Simulation summary

Al2 Te5 (#12), Sb on the Te site (Sb<sub>Te</sub>), 2a site at (0, 0, 0)
functional: r2SCAN+rVV10 with HSE06 band edges
charge-state transition level (+1/0) referenced to the VBM: 0.52 eV
charge-state transition level (+1/0) under the CBM: 0.90 eV
charge-state transition level (0/-1) referenced to the VBM: 0.83 eV
charge-state transition level (0/-1) under the CBM: 0.59 eV

stannite Cu<sub>2</sub>ZnSiTe<sub>4</sub>, Zn antisite on the Si site (Zn<sub>Si</sub>), in the growth limit that most favours this defect
functional: r2SCAN+rVV10 with HSE06 band edges
remark: further charges may be stable
formation energy (E<sub>F</sub> = E<sub>g</sub>/2): 0.56 eV

B2 Ca1 Rh3 (#191), (0001) facet, CaB<sub>2</sub>-terminated, with 3 Rh beneath and, on the other side, terminated by 3 Rh, with CaB<sub>2</sub> beneath
functional: r²SCAN
mean specific surface energy: 2.31 J/m^2
average isotropic surface stress (positive = tensile): -0.4 N/m

monoclinic ZrO2 (P21/c), La on Zr's site next to Y on Zr's site
functional: PBE0
charge-state transition level (0/-2) referenced to the VBM: 1.47 eV

thiospinel Ni<sub>2</sub>CoS<sub>4</sub>, neutral vacancy on the S sublattice (V<sub>S</sub>), sulfur-rich environment
functional: r²SCAN
unrelaxed defect formation energy: 2.33 eV
ΔM<sub>tot</sub>: -0.4 μB

La3 N1 O1 S2 (#12), vacancy on the O sublattice (V<sub>O</sub>)
functional: r2SCAN with HSE06 band edges
remark: further charges may be stable
number of unpaired spins in charge state +2: 0.00
number of unpaired spins in charge state +1: 1

Cu<sub>2</sub>ZnSi<sub>0.5</sub>Ge<sub>0.5</sub>S<sub>4</sub> (#31), random-alloy phase
functional: r²SCAN
average Si–S nearest-neighbor distance: 2.15 Å
average Ge–S nearest-neighbor distance: 2.24 Å

F9 Fe2 Sc1 (#164), (01-11) facet, terminated by half a layer of F, with Fe<sub>2</sub>ScF<sub>6</sub> beneath, from the bulk band edges
functional: HSE06
valence band maximum below the vacuum level: 11.69 eV

H6 Mg2 Na2 Ni1 (#62)
functional: r²SCAN
cell volume per atom: 11.5 A^3/atom
measured: volume = 11.89 Å³/atom (293 K, diffraction)

WOF4 (I4), N on O's site, in the growth that favours it most
functional: r2SCAN+rVV10 with HSE06 band edges
remark: further charges may be stable
formation energy (E<sub>F</sub> = E<sub>g</sub>/2): 2.42 eV

Br3 Ce2 O1 (#12)
functional: r2SCAN+rVV10
cell volume per atom: 27.3 A^3/atom

F6 Ge1 Pd1 (#148), (01-12) facet, F-terminated, with 2 F beneath, from the bulk band edges
functional: HSE06
valence band maximum below the vacuum level: 10.14 eV

Ag3 Sb1 Te4 (#12)
functional: r2SCAN+rVV10
formation energy from the elements: -0.07 eV/atom

KTlO2 (R-3m), Mg on Tl's site, in the growth that favours it most
functional: r2SCAN with HSE06 band edges
remark: further charges may be stable
formation energy (E<sub>F</sub> = E<sub>g</sub>/2): 1.43 eV

diamond-cubic Ge (Fd-3m), Sb on Ge's site next to a vacancy of Ge
functional: r²SCAN
pair binding energy for (Sb<sub>Ge</sub>-V<sub>Ge</sub>)′ formed from Sb<sub>Ge</sub><sup>•</sup> + V<sub>Ge</sub>′′ (> 0 is attractive): 1.18 eV
pair binding energy for (Sb<sub>Ge</sub>-V<sub>Ge</sub>)′′ formed from Sb<sub>Ge</sub><sup>•</sup> + V<sub>Ge</sub>′′′ (> 0 is attractive): 1.41 eV
pair binding energy for (Sb<sub>Ge</sub>-V<sub>Ge</sub>)′′′ formed from Sb<sub>Ge</sub><sup>•</sup> + V<sub>Ge</sub>′′′′ (> 0 is attractive): 1.56 eV

Nb3 O6 Ti1 (#148), (10-11) facet, O-terminated, with O and Nb beneath
functional: r2SCAN+U
calculated E<sub>g</sub>(surface): 0.76 eV

Ba2 In1 La1 Se4 (#10), (111) facet, Se-terminated, with Ba<sub>2</sub>LaInSe<sub>2</sub> beneath
functional: r2SCAN+rVV10
displacement of surface selenium atoms away from the middle of the slab: -0.24 Å

Ba1 Ge1 Pt1 (#198), (111) facet, terminated by half a layer of Ba, with Pt beneath
functional: r²SCAN
work function: 3.38 eV

Ga1 Hf2 (#140), (100) facet, terminated by half a layer of Ga, with Hf beneath
functional: r²SCAN
displacement of surface gallium atoms away from the middle of the slab: 0.04 Å

Cu1 S7 Si1 Y3 (#173), Mg on the Y site (Mg<sub>Y</sub>)
functional: r2SCAN with HSE06 band edges
remark: further charges may be stable
PL FWHM (300 K, electron capture, initial charge 0): 0.33 eV

Cd8 Se1 Te7 (#216), vacancy on the Cd sublattice (V<sub>Cd</sub>), 16e (0.62, 0.62, 0.62), under optimal growth conditions for forming this defect
functional: r2SCAN+rVV10 with HSE06 band edges
formation energy (E<sub>F</sub> = E<sub>g</sub>/2): 1.31 eV

O1 Sn1 (#31), (130) facet, terminated by O (out of O1 Sn1), with Sn (out of O1 Sn1) and O1 Sn1 beneath
functional: r2SCAN+rVV10
displacement of surface oxygen atoms away from the middle of the slab: -0.49 Å

Cu1 S2 Y1 (#62)
functional: r²SCAN
formation energy from the elements: -1.60 eV/atom

As4 Ge1 Hg2 Si1 (#82), vacancy on the Ge sublattice (V<sub>Ge</sub>), in the growth limit that most favours this defect
functional: r2SCAN+rVV10 with HSE06 band edges
ΔE<sub>f</sub>(q = +2) with the Fermi energy at the VBM: 1.43 eV
ΔE<sub>f</sub>(q = 0) with the Fermi energy at the VBM: 1.19 eV
ΔE<sub>f</sub>(q = -1) with the Fermi energy at the VBM: 1.76 eV
ΔE<sub>f</sub>(q = -2) with the Fermi energy at the VBM: 2.37 eV

θ-Al<sub>2</sub>O<sub>3</sub>, Au<sub>i</sub> migration, 1+ charge state
functional: r²SCAN
remark: this method missed its lab check
[0 1 0] migration barrier: 0.40 eV

2H-CuInO<sub>2</sub> (#194), Cl on the O site (Cl<sub>O</sub>), in the growth limit that most favours this defect
functional: r2SCAN with HSE06 band edges
formation energy (E<sub>F</sub> = E<sub>g</sub>/2): 1.87 eV

IrSbSTe (Te content 75%) (#198), random-alloy phase
functional: HSE06
calculated band gap: 1.47 eV

L10 FePt (#123), single titanium impurity atom
functional: r²SCAN
remark: it replaces Fe; with a chemical potential of -0.43 eV for the replaced atom
dissolution energy from the elemental solute: -2.22 eV

Mg1 Se2 Zn1 (#160), vacancy on the Zn sublattice (V<sub>Zn</sub>)
functional: r2SCAN+rVV10 with HSE06 band edges
PL FWHM (300 K, electron capture, initial charge -1): 0.37 eV

y-Y<sub>2</sub>Si<sub>2</sub>O<sub>7</sub>, interstitial O (O<sub>i</sub>)
functional: r2SCAN with HSE06 band edges
number of unpaired spins in charge state +2: 0.00
number of unpaired spins in charge state +1: 1
number of unpaired spins in charge state 0: 0.00
number of unpaired spins in charge state -2: 0.00

zincblende MgTe, F on the Te site (F<sub>Te</sub>)
functional: r2SCAN+rVV10 with HSE06 band edges
charge-state transition level (+1/0) referenced to the VBM: 2.33 eV
charge-state transition level (+1/0) under the CBM: 1.00 eV
charge-state transition level (0/-1) referenced to the VBM: 2.39 eV
charge-state transition level (0/-1) under the CBM: 0.94 eV

TiZrC (Ti content 50%) (#225), random-alloy phase
functional: r²SCAN
average Ti–C nearest-neighbor distance: 2.24 Å
average Zr–C nearest-neighbor distance: 2.30 Å